Computed values

According to rev-vdW-DF2, Ba3Ta2Se9 in P2_1/c has a calculated band gap of 1.2 eV. Measurements on it find a band gap of 1.6 eV (monoclinic Ba3TM2Se9 type, powder, 298 K, UV-vis diffuse reflectance).

At the PBE0 level, tetraboron carbide in Cm (geometry: r2SCAN) shows a calculated band gap of 4.5 eV. In the lab, B4C (R-3m) shows a band gap of 2.09 eV (boron carbide, exact stoichiometry not stated; later revised value).

At the GGA-PBEsol level, orthorhombic iron diselenide shows a calculated band gap of 0.3 eV. Measurements on it find a band gap of 1.0 eV (orthorhombic).

According to LC-ωPBE, Y3Ga5O12 in Ia-3d (on the r2SCAN structure) has a calculated band gap of 10.8 eV. In experiments on it, the band gap is 6.6 eV (garnet, 298 K).

At the PBE0 level, KCu3S2 in C2/m (geometry: r2SCAN) shows a calculated band gap of 2.2 eV. As measured, it has a band gap of 1.46 eV (powder, UV-vis absorption).

According to DD-r2SCANH with spin-orbit coupling, Na2In2GeSe6 in Cc (on the r2SCAN+rVV10 structure) has a calculated band gap of 2.8 eV. When Na2In2GeSe6 (Cc) is measured, the band gap is 2.47 eV (powder, UV-vis-NIR diffuse reflectance).

According to vdW-DF-cx, caesium antimony bromide in P-3m1 has a calculated band gap of 1.8 eV. In experiments on it, the optical gap is 2.31 eV (layered vacancy-ordered perovskite, powder, UV-vis reflectance).

At the r2SCANh level, BT4 in Pmmn shows a calculated band gap of 4.2 eV. As measured, BaTi4O9 (Pmmn) has a band gap of 3.7 eV.

According to r²SCAN, tin hexaselenohypodiphosphate in P2_1/c (remark: it relaxed far from the starting structure) has a calculated band gap of 1.5 eV. In the lab, it shows a band gap of 1.73 eV (single crystal).

At the HSEsol level, Fe2Mo3O8 in P6_3mc shows a calculated band gap of 1.9 eV. As measured, Fe2Mo3O8 (P63mc) has a band gap of 1.0 eV (polar hexagonal A2Mo3O8 (kamiokite type), single crystal, optical transmittance).

According to GGA-PBE, ZB gallium(III) arsenide has a calculated band gap of 0.2 eV. Experimentally, GaAs (F-43m) has a band gap of 1.42 eV (sphalerite, 298 K).

According to HSEsol, Fe2BP3O12 in P6_3/m has a calculated band gap of 4.2 eV.